Computed values

Compound; Space group; Case; Theory; Volume per atom [Å^3/atom]; experiment
BPt₅; I4/mmm; -; PBE; 15; -
CoMnS; P4̄3m; -; PBEsol; 13; -
Co₂FePd; P4/mmm; -; PBEsol; 12; -
Pb₃SSe₂; Immm; -; SevenNet-0 (machine-learned potential); 29; -
InN₅SbSc₅; P3m1; -; rVV10; 17; -
Al₂MgO₆Zr; P4/mmm; -; PW91; 10; -
B1 lead sulphide; -; -; MS2; 26; volume 25.98 Å³/atom (200 K, diffraction)
BCNb₄P₂; P3̄m1; -; PBEsol; 14; -
AlSb; F-43m; +3% biaxial strain in the (111) plane; PBEsol; 31; unstrained AlSb (F-43m): volume 28.86 Å³/atom (diffraction)
cubic strontium tin oxide; -; -; MACE-MPA-0 (machine-learned potential); 14; SrSnO3 (Pnma): volume 13.07 Å³/atom (diffraction)
aluminum orthotantalate; C2/m; ε_biax = -2.4% in the (001) plane; PBE; 12; unstrained AlTaO4 (C2/m): volume 11.73 Å³/atom (diffraction)
Y2Al3BN6; P3m1; -; MACE-MPA-0 (machine-learned potential); 13; -
Mo₂S₂SeTe; P3m1; -; LDA; 19; -
NbO₄W; Cmmm; -2.4% strain applied along the [100] axis; r²SCAN; 11; -
HfO₆Pb₂Ti; I4mm; at a pressure of 5 GPa; r²SCAN; 13; -
Co₂KMg₉; P6/mmm; -; optB88-vdW; 24; -
HfO₈Zr₃; P4̄m2; ε_biax = +1.5% in the (100) plane; PET-OMat-S (machine-learned potential); 12; -
IMgPZn; P3m1; at a pressure of 4 GPa; PBE; 26; -
WC; P63mc; -1% biaxial strain in the (0001) plane; PBEsol; 12; unstrained WC (P-6m2): volume 10.32 Å³/atom (diffraction)
rock-salt titanium(IV) carbide; Fm3̄m; -; PBEsol; 10; volume 10.13 Å³/atom (diffraction)
SD-Li₂NO₂P; -; ε_biax = +1% in the (010) plane; SevenNet-0 (machine-learned potential); 10; -
LuY2N3; P-3m1; -; PBEsol; 14; -
Ni₃Pd; Cmmm; -; PBE; 12; -
Bi₃S₆Sb; R3̄m; -; optB86b-vdW; 26; -